Simulation summary

SNF3 (space group Pnma), at 2 GPa | HSE06+D3 (remark: doubtful: two programs disagree under rev-vdW-DF2) | lattice parameter along the a axis: 6.909 Å | b-axis lattice constant: 5.862 Å | c-axis lattice parameter: 6.597 Å | (V − V_0)/V_0: -12.62 %
K₂MgCl₂I₂ (space group I4/mmm, tetragonal), P = 1.5 GPa | HSE06 | lattice parameter along the a axis: 4.954 Å | c-axis lattice parameter: 17.34 Å | density: 3.333 g cm⁻³ | average nearest-neighbor distance: 2.849 Å | shortest I–neighbor distance in the first coordination shell: 2.896 Å | maximum first-shell bond length around iodine: 2.896 Å
Cd₂HgMg₂S₄Se (space group Imm2, orthorhombic) | r2SCAN | lattice parameter along the a axis: 3.846 Å | b-axis lattice constant: 5.399 Å | c-axis lattice parameter: 19.39 Å | density: 5.619 g cm⁻³ | average nearest-neighbor distance: 2.660 Å
Na4GaI5 (space group C2/m) | HSE06 | lattice parameter along the a axis: 15.31 Å | b-axis lattice constant: 4.607 Å | c-axis lattice parameter: 11.31 Å | density: 3.808 g cm⁻³ | average nearest-neighbor distance: 3.249 Å | lattice parameter β (conventional cell): 119.5 deg
TiMoS4 (space group P-6m2), +2% biaxial strain in the (0001) plane | r²SCAN+D3(BJ) | lattice parameter along the a axis: 3.308 Å | c-axis lattice parameter: 12.05 Å | density: 3.957 g cm⁻³ | average nearest-neighbor distance: 2.431 Å | shortest Mo–neighbor distance in the first coordination shell: 2.434 Å | maximum first-shell bond length around molybdenum: 2.434 Å
Ag-Pb compound Ag₇Pb₃ (space group C2/m, monoclinic), P = 5 GPa | r2SCAN | lattice parameter along the a axis: 15.53 Å | b-axis lattice constant: 4.234 Å | c-axis lattice parameter: 6.110 Å | density: 11.67 g cm⁻³ | average nearest-neighbor distance: 2.947 Å | shortest Ag–neighbor distance in the first coordination shell: 2.939 Å
Al₇P₆Sb (space group Cm, monoclinic), [010] axis strained uniaxially by +0.75% | r2SCAN | lattice parameter along the a axis: 13.04 Å | b-axis lattice constant: 3.968 Å | c-axis lattice parameter: 11.77 Å | density: 2.719 g cm⁻³ | average nearest-neighbor distance: 2.387 Å | shortest P–neighbor distance in the first coordination shell: 2.355 Å
HfRuGe (space group P-62m) | r2SCAN | lattice parameter along the a axis: 6.712 Å | c-axis lattice parameter: 3.733 Å | density: 12.05 g cm⁻³ | average nearest-neighbor distance: 2.598 Å | shortest Ru nearest-neighbor distance: 2.491 Å [experiment: a = 6.715, c = 3.726 Å]
chalcopyrite CuGaSe2 (space group I-42d), -0.8% biaxial strain in the (110) plane | HSE06 | lattice parameter along the a axis: 5.644 Å | c-axis lattice parameter: 11.02 Å | density: 5.509 g cm⁻³ | average nearest-neighbor distance: 2.420 Å | shortest Ga–neighbor distance in the first coordination shell: 2.418 Å | maximum first-shell bond length around gallium: 2.424 Å [experiment: unstrained CuGaSe2 (chalcopyrite, I-42d): a = 5.614, c = 11.03 Å (298 K), density = 5.57 g/cm³ (298 K)]
Mn-Pd-Al compound MnPd₂Al₄ (space group R3̄m, rhombohedral), moments aligned ferromagnetically | PBEsol | lattice parameter along the a axis: 4.202 Å | c-axis lattice parameter: 20.30 Å | density: 6.029 g cm⁻³ | average nearest-neighbor distance: 2.537 Å
1T-manganese ditelluride | rev-vdW-DF2 | lattice parameter along the a axis: 3.798 Å | c-axis lattice parameter: 6.021 Å | density: 6.846 g cm⁻³ | average nearest-neighbor distance: 2.671 Å [experiment: MnTe2 (Pa-3): density = 6.15 g/cm³ (from lattice constant)]
U-Re compound URe₂ (space group P6₃/mmc, hexagonal), [0001] axis strained uniaxially by +1% | r2SCAN | lattice parameter along the a axis: 5.493 Å | c-axis lattice parameter: 8.233 Å | density: 18.85 g cm⁻³ | average nearest-neighbor distance: 2.638 Å | shortest U–neighbor distance in the first coordination shell: 2.664 Å | maximum first-shell bond length around uranium: 2.664 Å [experiment: unstrained URe2 (MgZn2 type, P63/mmc): a = 5.433, c = 8.561 Å (high-temperature form)]
neptunium(IV) chloride (space group I4₁/amd, tetragonal) | PBEsol | lattice parameter along the a axis: 8.187 Å | c-axis lattice parameter: 7.504 Å | density: 5.003 g cm⁻³ | average nearest-neighbor distance: 2.613 Å [experiment: a = 8.25, c = 7.457 Å (diffraction), density = 4.92 g/cm³]
germanium oxide (space group C2/m, monoclinic), [001] axis strained uniaxially by -0.5% | HSE06 | lattice parameter along the a axis: 11.14 Å | b-axis lattice constant: 15.65 Å | c-axis lattice parameter: 9.339 Å | density: 2.653 g cm⁻³ | average nearest-neighbor distance: 1.728 Å | shortest O–neighbor distance in the first coordination shell: 1.717 Å [experiment: unstrained GeO2 (tetragonal, P42/mnm): density = 6.24 g/cm³]
W-Mo-Cu-Co compound W₃MoCu₂Co₁₀ (space group P4/mmm, tetragonal), P = 5 GPa | r2SCAN | lattice parameter along the a axis: 5.148 Å | c-axis lattice parameter: 6.893 Å | density: 12.40 g cm⁻³ | average nearest-neighbor distance: 2.502 Å | shortest Co–neighbor distance in the first coordination shell: 2.498 Å | maximum first-shell bond length around cobalt: 2.577 Å
Mg₂SiS₄ (space group P3̄m1, trigonal), [112̄0] axis strained uniaxially by -1% | HSE06 | lattice parameter along the a axis: 7.370 Å | c-axis lattice parameter: 5.945 Å | density: 2.452 g cm⁻³ | average nearest-neighbor distance: 2.257 Å | shortest Mg–neighbor distance in the first coordination shell: 2.550 Å | maximum first-shell bond length around magnesium: 2.720 Å
MgZn₅S₄Se₂ (space group P3m1, trigonal), P = 3 GPa | HSE06 | lattice parameter along the a axis: 3.864 Å | c-axis lattice parameter: 19.09 Å | density: 4.288 g cm⁻³ | average nearest-neighbor distance: 2.351 Å | shortest Mg–neighbor distance in the first coordination shell: 2.415 Å | maximum first-shell bond length around magnesium: 2.457 Å
post-perovskite dimanganese trioxide (space group Cmcm, orthorhombic) | r2SCAN | lattice parameter along the a axis: 2.853 Å | b-axis lattice constant: 9.439 Å | c-axis lattice parameter: 7.040 Å | density: 5.530 g cm⁻³ | average nearest-neighbor distance: 1.961 Å [experiment: Mn2O3 (phase not stated): density = 4940 kg/m³, or 4.94 g/cm³]
CsUZrTe5 (space group Pmma) | PBEsol | lattice parameter along the a axis: 6.198 Å | b-axis lattice constant: 8.290 Å | c-axis lattice parameter: 10.30 Å | density: 6.904 g cm⁻³ | average nearest-neighbor distance: 3.078 Å | shortest Zr–neighbor distance in the first coordination shell: 2.890 Å [experiment: a = 6.31, b = 8.23, c = 10.54 Å (153 K, diffraction, on the paper's own axes)]
Al₄CN₂O (space group I4̄2m, tetragonal) | HSE06 | lattice parameter along the a axis: 4.384 Å | c-axis lattice parameter: 8.953 Å | density: 3.164 g cm⁻³ | average nearest-neighbor distance: 1.905 Å
tantalum vanadium silicide (TaV₂Si₆) (space group C222, orthorhombic) | r2SCAN | lattice parameter along the a axis: 4.655 Å | b-axis lattice constant: 7.987 Å | c-axis lattice parameter: 6.402 Å | density: 6.297 g cm⁻³ | average nearest-neighbor distance: 2.488 Å | shortest Ta–neighbor distance in the first coordination shell: 2.585 Å
Nb₃MoSe₂Te₆ (space group P3m1, trigonal) | r²SCAN+rVV10 | lattice parameter along the a axis: 3.592 Å | c-axis lattice parameter: 27.48 Å | density: 7.020 g cm⁻³ | average nearest-neighbor distance: 2.733 Å | shortest Te–neighbor distance in the first coordination shell: 2.729 Å | maximum first-shell bond length around tellurium: 2.788 Å
C₁₈H₁₆Cl₂N₄Pd (space group P1̄, triclinic) | HSE06+D3 | lattice parameter along the a axis: 7.058 Å | b-axis lattice constant: 7.829 Å | c-axis lattice parameter: 9.551 Å | density: 1.776 g cm⁻³ | average nearest-neighbor distance: 1.202 Å | shortest Cl–neighbor distance in the first coordination shell: 2.300 Å [experiment: a = 7.166, b = 7.916, c = 9.529 Å (293 K, X-ray diffraction, on the paper's own axes)]
Ti₆C₃N₂ (space group C2/m, monoclinic) | r2SCAN | lattice parameter along the a axis: 5.283 Å | b-axis lattice constant: 9.117 Å | c-axis lattice parameter: 5.244 Å | density: 4.903 g cm⁻³ | average nearest-neighbor distance: 2.062 Å | lattice parameter β (conventional cell): 109.6 deg